With SevenNet-0 (machine-learned potential), we obtain for B2 PdCu (Pm-3m) a cell volume per atom of 13.7 Å^3/atom. In the lab, it shows a volume of 13.34 Å³/atom (diffraction).